Simulation summary

HSE06@PBE predicts that BC2N [Pmm2, #25] (-1.5% equibiaxial strain in (100)) has a calculated min. direct gap of 3.162 eV. HSE06@PBE gives MgCd4O5 [I-4] a calculated min. direct gap of 1.558 eV. DFT (LDA) gives MoSSe [P63mc, #186] a calculated min. direct gap of 1.650 eV. GW (G0W0 from PBE) gives the lead titanium oxide PbTiO3 [Pm-3m, #221] (constrained to the PbZrO3 lattice) a calculated min. direct gap of 2.718 eV. DFT-PBEsol predicts that cubic ZrOS (+2.25% equibiaxial strain in (001)) has a calculated min. direct gap of 2.816 eV. SCAN predicts that In4Ga2P5As [Pm, #6] has a calculated min. direct gap of 0.622 eV. B3LYP predicts that wurtzite GaAs has a calculated min. direct gap of 1.660 eV. In the lab, GaAs (sphalerite, F-43m) shows a band gap of 1.42 eV (298 K). HSE06@PBE predicts that orthorhombic SiSe2 [Ibam, #72] (biaxially strained by +3% in the (100) plane, cell otherwise fixed) has a calculated min. direct gap of 3.046 eV. GW (G0W0 from PBE) predicts that the aluminum antimonide AlSb [F-43m, #216] has a calculated min. direct gap of 1.939 eV. Experimentally, it has a smallest direct gap of 2.3 eV (300 K). HSE06@PBE predicts that ordered Hf0.25Zr0.75O2 [Pm, #6] has a calculated min. direct gap of 6.281 eV. DFT-HSE06 predicts that AlCl3 [C2/m] has a calculated min. direct gap of 6.669 eV. HSE06@PBE gives CsKBrI [P4mm, #99] (-1% equibiaxial strain in (100)) a calculated min. direct gap of 5.021 eV. GW (G0W0 from PBE) predicts that ScAlN2 [P4/mmm] (-2% biaxial strain in the (110) plane) has a calculated min. direct gap of 1.605 eV. DFT (LDA) predicts that ZnP2O6 [C2/c, #15] has a calculated min. direct gap of 4.986 eV. PBE0@PBE gives CsPbSnI5 [Fmmm] (+1% uniaxial strain along [010], other dimensions held) a calculated min. direct gap of 3.336 eV. DFT-PBEsol gives MgZnO2 [C2/m] (+3% uniaxial strain along [010], other dimensions held) a calculated min. direct gap of 1.770 eV. As measured, MgZnO2 (alloy, P63mc) has a band gap of 4.5 eV (film).